| formula | symmetry | case | observed | theory | remark | result |
|---|---|---|---|---|---|---|
| intermetallic TiCr2Mn | F-43m, No. 216 | neutral Cr antisite on the Ti site, periodic cell with 32 atoms | - | vdW-DF2 | - | density of states within about 0.4 eV of the Fermi level 0.702 states/eV per atom |
| calcium iridium platinum silicide (CaIrPtSi2) | P4/nmm, No. 129 | - | - | DFT-HSE06 | - | calculated band gap 0.00 eV |
| barium lanthanum telluride (BaLaTe2) | P4/mmm, No. 123 | neutral La vacancy, 32-atom simulation cell, with respect to the elemental phases | - | DFT-r2SCAN | - | formation energy 1.45 eV |
| intermetallic Pd8InGa2 | Immm, No. 71 | - | - | DFT-r2SCAN | - | lattice constant a 4.072 Å; lattice constant b 6.883 Å; lattice constant c 12.19 Å; density 10.75 g/cm³; mean distance to the nearest neighbour 2.618 Å; shortest distance between two atoms 2.556 Å |
| HgMnC4N4Se4 | P1, No. 1 | S replacing Se, 1 in every 8 substituted | - | AK13 | - | net spin moment of the cell 10 μB; largest spin moment on one atom 4.502 μB |
| palladium gold indium antimonide (Pd6Au3In2Sb) | Immm, No. 71 | (001) surface, t_film = 12.9 Å | - | PET-MAD-S 1.6 (machine-learned potential) | - | surface energy 1.23 J/m² |
| (010) CdAg2SiSSe3 surface | Cm, No. 8 | t_film = 8.2 Å | - | DFT-PBEsol | - | calculated smallest direct gap 1.368 eV |
| tungsten nickel silicide (WNiSi) | Pnma, No. 62 | (001) surface, t_film = 13.9 Å | - | SevenNet-l3i5 (machine-learned potential) | - | surface energy 2.42 J/m² |
| intermetallic RuCo5Al6 | C2/m, No. 12 | Ni replacing Co (site 1 of 3), 1 in every 15 substituted | - | HSEsol | - | density of states within about 0.4 eV of the Fermi level 0.128 states/eV per atom |
| intermetallic Ba2MgAg7 | P-4m2, No. 115 | neutral Mg antisite on the Ba site, periodic cell with 30 atoms | - | DFT-r2SCAN | - | density of states within about 0.4 eV of the Fermi level 0.376 states/eV per atom |
| HgAsP | R3m | (11-20) surface, 7.0 Å film | - | DFT-PBEsol | - | mean distance to the nearest neighbour 2.447 Å; distance between the film's outermost nuclei 5.417 Å; shortest distance between two atoms 2.318 Å |
| BaMgAg2In2 | C2/m | Rb substituting for Ba, 1 in 4 | - | DFT-PBEsol | - | density of states within about 0.4 eV of the Fermi level 0.472 states/eV per atom |
| Ti2PtSe6 | P-31m | - | - | r2SCAN+rVV10 | - | elastic constant C44 7.99 GPa; Poisson's ratio (Hill average) 0.285 |
| MoWS2Se2 | P-6m2, No. 187 | neutral Mo antisite on the W site (next to 6 S), periodic cell with 36 atoms | MoWS2Se2 (alloy, P63/mmc): optical gap = 1.74 eV (nanostructure, UV-Vis absorbance) | HSE06+D3 | - | calculated widest gap near the Fermi level 0.589 eV; calculated gap between filled and empty levels 0.589 eV |
| barium calcium copper oxide (BaCaCuO3) | C2/m, No. 12 | - | - | DFT-PBEsol | - | formation energy -2.13 eV per atom |
| ScGeBiTe4 | R3m | sheet, 1 layer | - | r2SCAN+rVV10 | doubtful | ionization energy 6.02 eV |
| (10-10) intermetallic Ta2PtAl3 surface | P63/mmc, No. 194 | t_film = 8.9 Å | - | SOGGA | - | calculated band gap 0.00 eV |
| BiLa7Sb2N2 | I4/mmm, No. 139 | - | - | DFT-r2SCAN | - | formation energy -1.24 eV per atom |
| sodium thallium chromium chloride (NaTl2CrCl6) | P-3m1, No. 164 | (10-10) surface, t_film = 11.9 Å | - | r2SCAN+rVV10 | - | electron affinity 3.98 eV |
| strontium cobalt antimonide (SrCo2Sb2) | I4/mmm, No. 139 | (101) surface, t_film = 12.0 Å | - | r2SCAN+rVV10 | - | work function 4.74 eV |
| Cs2TiF6 (cesium hexafluorotitanate) | Fm-3m, No. 225 | - | a = 8.96 Å (cubic, X-ray diffraction); Cs2TiF6 (P-3m1): density = 4.1 g/cm³ | DFT-HSE06 | - | lattice constant a 9.189 Å; density 3.661 g/cm³; mean distance to the nearest neighbour 2.180 Å; shortest distance between two atoms 1.867 Å |
| titanium tantalum germanide (Ti2TaGe) | P4/mmm, No. 123 | - | - | DFT-PBEsol | - | density of states within about 0.4 eV of the Fermi level 0.817 states/eV per atom |
| KBaTa2O6 | I4/mmm | - | - | DFT-r2SCAN | - | density of states within about 0.4 eV of the Fermi level 0.174 states/eV per atom |
| Zn6Se5Te | Cm, No. 8 | As replacing Se (site 3 of 5), 1 in every 15 substituted | - | DFT-r2SCAN | - | lattice constant a 15.07 Å; lattice constant b 4.016 Å; lattice constant c 9.737 Å; mean distance from the doped site to its 4 nearest neighbours 2.385 Å; change in volume per atom -0.232 % |